DFT results

rock-salt GdSb by LDA → atomic volume 29 Å3/atom; vs observed: volume = 30.04 Å³/atom (diffraction)
hexagonal CaPt5 in P6/mmm by r2SCAN → atomic volume 18 Å3/atom